First-principles data

According to vdW-DF3-opt1, AlAsBi3Ga3 (space group Pmm2, orthorhombic) has a volume of 29.4 Å³ per atom.
At the PET-MAD-S 1.6 (machine-learned potential) level, Al2N2NbTi3 (space group P3m1, trigonal) shows a lowest optical phonon at the zone centre (negative if imaginary) of 101.0 cm⁻¹.
At the r2SCAN+D3(BJ) level, CS2 (space group Pa-3) (-0.8% biaxial strain in the (001) plane) shows a volume of 26.1 Å³ per atom.
At the DFT-HSE06 level, Ni7V (space group P-6m2, hexagonal) shows a volume of 10.6 Å³ per atom.
According to PET-MAD-S 1.6 (machine-learned potential), InBi (space group P4/nmm) (+0.8% biaxial strain in the (110) plane) (remark: doubtful: it relaxed to a cell whose proportions differ from the given one's by over 8%) has an energy relative to the unstrained cell of 0.284 meV/atom and a mean in-plane stress, positive in tension of 0.203 GPa.
According to SOGGA, Ga2Hf6Ni (space group P-62m, hexagonal) has a volume of 18.5 Å³ per atom.
According to DFT-PBEsol, LaSb5Y4 (space group I4/m, tetragonal) has a volume of 29.6 Å³ per atom.
Measurements on unstrained O2Se (P42/mbc) find a refractive index of 1.76 (at 589 nm). At the r2SCAN+D3(BJ) level, O2Se (space group Pmc21, orthorhombic) ((010)-plane biaxial strain: +2%) shows an onset of strong absorption (10 per μm) of 4.376 eV, a reflectance at 589 nm of 13.44 %, a refractive index at 589 nm of 2.158, an extinction coefficient at 589 nm of 0.000, a refractive index at 193 nm of 2.038 and an extinction coefficient at 193 nm of 1.462.
At the r2SCAN+rVV10 level, Co5Fe (space group Cmmm, orthorhombic) (constrained to the Cu5Fe lattice) shows a density of states within about 0.2 eV of the Fermi level of 0.608 states/eV per atom, a spin polarisation near the Fermi level of -55.91 % and a largest spin moment on one atom of 3.026 μB.
According to PBEsol+D3(BJ), InGaS2Se (space group Cmc21) has a hole mass (harmonic mean over directions) of 0.657 m_e.
According to PBEsol+D3(BJ), Mg2O8P2Sr (space group P-3, trigonal) has a calculated smallest direct gap of 4.937 eV.
In experiments on HfN (Fm-3m), the bulk modulus is 260 GPa. According to DFT (LDA), delta-HfN has a bulk modulus of 310 GPa.
At the MACE-MPA-0 (machine-learned potential) level, Bi6In2N (space group Fm-3m, cubic) shows a longitudinal speed of sound in a polycrystal of 2.546 km/s, a transverse speed of sound in a polycrystal of 0.679 km/s and an elastic Debye temperature of 75.71 K.
At the DFT-PBEsol level, O3ZnZr (space group R3c, rhombohedral) (constrained to the ZnTiO3 lattice) shows a mean distance to the nearest neighbour of 1.938 Å and a mean distance from the Zr site to its 3 nearest neighbours of 1.979 Å.
According to DFT (LDA), GeHgK2Se4 (space group I-42m, tetragonal) (remark: doubtful) has a hole mass (harmonic mean over directions) of 0.944 m_e.
At the PET-OMAD-S (machine-learned potential) level, Hf2MoPt (space group P4/mmm) shows a formation energy of -0.64 eV per atom.
At the PBEsol+SOC level, RuZr4 (space group R-3m, rhombohedral) (constrained to the Ti4Ru lattice) shows a calculated band gap of 0.00 eV.
Experiment gives C6H8N2 (P21/c) a volume of 9.54 Å³/atom (183 K, diffraction). At the SevenNet-0+D3(BJ) (machine-learned potential) level, C6H8N2 (space group P21/c, monoclinic) shows a volume of 8.5 Å³ per atom.
At the MEAM (force field) level, CoCu2 (space group P-3m1) (-1.5% biaxial strain in the (0001) plane) shows an energy relative to the unstrained cell of 5.185 meV/atom and a mean in-plane stress, positive in tension of -4.933 GPa.
According to DFT-r2SCAN, Ag4Sc5Sn (space group P4/mmm, tetragonal) (constrained to the Sc5Ag4Al lattice) has a calculated band gap of 0.00 eV.
According to DFT-HSE06, cubic perovskite BaNbO3 (space group Pm-3m, cubic) ((111) biaxial strain, ε_∥ = +1%, ε_⊥ = 0) has a calculated band gap of 0.00 eV.
According to DFT-r2SCAN, La4IrO7 (space group C2/m) (-4.5% uniaxial strain along [010], other dimensions held) has a mean distance to the nearest neighbour of 2.191 Å, a shortest distance from O to its first shell of neighbours of 1.885 Å and a longest distance from O to its first shell of neighbours of 2.509 Å.
At the PET-OMat-S (machine-learned potential) level, WTa3Co7Cu (space group P3m1) shows a formation energy of -0.11 eV per atom.
According to DFT-r2SCAN, AlGaTi10Zn8 (space group I4/mmm, tetragonal) has a formation energy of -0.28 eV per atom.
According to DFT-PBEsol, CaO5Te2 (space group C2/c, monoclinic) has a calculated band gap of 2.80 eV.
At the AM05 level, Au4HfSc5 (space group P4/mmm, tetragonal) shows a density of states within about 0.2 eV of the Fermi level of 0.877 states/eV per atom.
At the DFT-HSE06 level, CrPd6W (space group Pmm2, orthorhombic) shows a density of states within about 0.4 eV of the Fermi level of 0.466 states/eV per atom, a spin polarisation near the Fermi level of 2.40 % and a largest spin moment on one atom of 3.717 μB.
According to SevenNet-l3i5 (machine-learned potential), AgCu (space group P4/mmm, tetragonal) has a formation energy of 0.10 eV per atom.
At the HSE06+D3(BJ) level, SSb4Se3Te2 (space group R3m, rhombohedral) shows a calculated smallest direct gap of 0.650 eV.
According to AM05, tetragonal Ba2CaO6Re has a calculated band gap of 0.00 eV.
According to optB88-vdW, SeTe3Ti (space group Ama2, orthorhombic) has a density of states within about 0.2 eV of the Fermi level of 0.347 states/eV per atom.
At the PET-OMat-S+D3(BJ) (machine-learned potential) level, GeSe2 (space group Fdd2, orthorhombic) ((100)-plane biaxial strain: -1.2%) shows a volume of 28.5 Å³ per atom.